First-principles data

hexagonal NbS$_{4}$W [P$\bar{6}$m2, No. 187] was studied in LDA (VWN) (remark: doubtful), where its DOS near E$_{F}$ (about ±0.4 eV) equals 0.361 states/eV per atom.
Ag4TiS4 [I-42m] was studied in LDA (remark: doubtful: it relaxed to a cell whose proportions differ from the given one's by over 8%), where its mean atomic volume equals 18.9 Å^3/atom.
Within revPBE+D3(BJ), orthorhombic ordered In$_{0.5}$Ga$_{0.5}$P$_{0.5}$As$_{0.5}$ [Pmm2, No. 25] (remark: doubtful: it includes the strain energy of another functional's geometry) is found to have a formation energy of -0.19 eV atom⁻¹.
As measured, GePd (Pnma) has a volume of 15.75 Å³/atom (diffraction). hexagonal GePd [P6$_{3}$/mmc, No. 194] was studied in PBE, where its mean atomic volume equals 17.3 Å^3/atom.
A sheet of Cr2Se2Te (two layers, turned 180°, Te over Se) was studied in LDA+U (remark: doubtful), where its vacuum work function equals 5.86 eV.
Within SevenNet-0 (machine-learned potential), rhombohedral BiLi$_{2}$NbO$_{6}$ [R$\bar{3}$, No. 148] ((1,1) superlattice) is found to have a G$_{VRH}$ of 57.96 GPa, a modulus of elasticity (Hill average) of 144.0 GPa, a largest normal-mode wavenumber at the simulation cell's Brillouin-zone center of 694.8 1/cm, a Poisson's ratio (Hill) of 0.242, a polycrystalline longitudinal elastic wave velocity v$_{l}$ of 5.413 km/s and a v$_{t}$ (polycrystal) of 3.156 km/s.
Experimentally, FeNi (P4/mmm) has a volume of 11.49 Å³/atom (diffraction). Within EAM (force field), L10 FeNi [P4/mmm, No. 123] is found to have a mean atomic volume of 11.3 Å^3/atom.
half-Heusler CuMgSn was studied in PBEsol, where its formation energy equals -0.20 eV atom⁻¹.